Within MS2, rock-salt ZrC in Fm-3m is found to have a lattice constant a of 4.697 Å. When it is measured, a = 4.69 Å (face-centred cubic). intermetallic ZrAu2 in I4/mmm was studied in BLYP, where its lattice constant a equals 3.684 Å and its lattice constant c equals 8.937 Å. As measured, it has a = 3.53 Å (MoSi2 type). Within SCAN, orthorhombic BaH2 is found to have a lattice constant a of 6.793 Å, a lattice constant b of 4.138 Å and a lattice constant c of 7.856 Å. As measured, it has a = 6.792, b = 4.168, c = 7.858 Å (diffraction, on the paper's own axes). Within vdW-DF2, fcc Ca in Fm-3m is found to have a lattice constant a of 5.484 Å. In the lab, it shows a = 5.582 Å (293 K). pseudobrookite-type MgTi2O5 was studied in DFT (PBE), where its lattice constant a equals 3.750 Å, its lattice constant b equals 9.813 Å and its lattice constant c equals 10.122 Å. Experiment gives it a = 3.739, b = 9.719, c = 10.016 Å (powder XRD, on the paper's own axes). Zr5Pb3 in P63/mcm was studied in r2SCAN+D3, where its lattice constant a equals 8.582 Å and its lattice constant c equals 5.827 Å. Measurements on Zr5Pb3 (P63/mcm) find a = 8.529, c = 5.864 Å (D8_8). Within rVV10, BiSeI in Pnma is found to have a lattice constant a of 8.844 Å, a lattice constant b of 4.295 Å and a lattice constant c of 10.822 Å. When BiSeI (Pnma) is measured, a = 8.707, b = 4.22, c = 10.584 Å (on the paper's own axes). Within optB88-vdW, GdFeO3 perovskite is found to have a lattice constant a of 5.667 Å, a lattice constant b of 7.653 Å and a lattice constant c of 5.335 Å. When it is measured, a = 5.596, b = 7.656, c = 5.335 Å (powder XRD, on the paper's own axes). Bi2CdS4 in C2/m was studied in DFT (PBEsol), where its lattice constant a equals 12.986 Å, its lattice constant b equals 3.959 Å, its lattice constant c equals 14.516 Å and its cell angle β equals 116.35 degrees. In experiments on it, a = 13.12, b = 3.986, c = 14.623 Å (single crystal, 296.2 K, single-crystal X-ray diffraction, on the paper's own axes). BaPd(IO3)4 in P1 was studied in BEEF-vdW, where its lattice constant a equals 6.040 Å, its lattice constant b equals 7.608 Å, its lattice constant c equals 8.356 Å, its cell angle α equals 105.50 degrees, its cell angle β equals 95.48 degrees and its cell angle γ equals 112.45 degrees. hexagonal MnPtGa in P63/mmc was studied in BEEF-vdW, where its lattice constant a equals 4.384 Å and its lattice constant c equals 5.604 Å. When it is measured, a = 4.334, c = 5.583 Å (single crystal, 300 K, single-crystal X-ray diffraction). GdFe3(BO3)4 in R32 was studied in r2SCAN+D4, where its lattice constant a equals 9.556 Å and its lattice constant c equals 7.556 Å. In experiments on GdFe3(BO3)4 (R32), a = 9.52, c = 7.544 Å (297 K, diffraction). Within PBE0, double perovskite Cs2NaBiCl6 is found to have a lattice constant a of 10.974 Å. As measured, it has a = 10.839 Å (cubic double perovskite, single crystal, 300 K, X-ray diffraction). tetragonal BiOBr was studied in r2SCAN meta-GGA, where its lattice constant a equals 3.927 Å and its lattice constant c equals 8.532 Å. Experimentally, it has a = 3.929, c = 8.115 Å (powder XRD). rutile MnF2 was studied in r2SCAN0, where its lattice constant a equals 4.854 Å and its lattice constant c equals 3.291 Å. In the lab, it shows a = 4.873, c = 3.31 Å (tetragonal, distorted rutile). rock-salt TmAs was studied in DFT (PBE), where its lattice constant a equals 5.740 Å. As measured, it has a = 5.711 Å (diffraction). C14 LaOs2 was studied in revTPSS, where its lattice constant a equals 5.329 Å and its lattice constant c equals 9.149 Å. As measured, LaOs2 (P63/mmc) has a = 5.419, c = 9.083 Å (MgZn2 type (C14)). Within DFT (PBEsol), Rb2CO3 in P21/c is found to have a lattice constant a of 5.837 Å, a lattice constant b of 9.944 Å, a lattice constant c of 7.495 Å and a cell angle β of 97.23 degrees. HfAu in P4/nmm was studied in r2SCAN+D3, where its lattice constant a equals 3.473 Å and its lattice constant c equals 6.301 Å. In experiments on it, a = 3.46 Å (TiCu type (B11)). Within HSEsol, Rb2In2(Te4O10)(TeO3)2 in P-1 is found to have a lattice constant a of 5.758 Å, a lattice constant b of 7.561 Å, a lattice constant c of 11.063 Å, a cell angle α of 78.78 degrees, a cell angle β of 89.59 degrees and a cell angle γ of 72.16 degrees. the barium boride BaB6 in Pm-3m was studied in revPBE+D3, where its lattice constant a equals 4.232 Å. In the lab, it shows a = 4.289 Å (cubic). the ruthenium oxide RuO2 in Pa-3 was studied in AM05, where its lattice constant a equals 4.815 Å. Experimentally, it has a = 4.859 Å (time-of-flight neutron powder diffraction). α-Mg3Bi2 in P-3m1 was studied in revPBE+D3, where its lattice constant a equals 4.592 Å and its lattice constant c equals 7.263 Å. As measured, Mg3Bi2 (P-3m1) has a = 4.68, c = 7.42 Å (D5_2 type). Ba3InS4Cl in I4/mcm was studied in DFT-LDA, where its lattice constant a equals 8.142 Å and its lattice constant c equals 14.189 Å. In the lab, it shows a = 8.361, c = 14.381 Å (296 K, diffraction).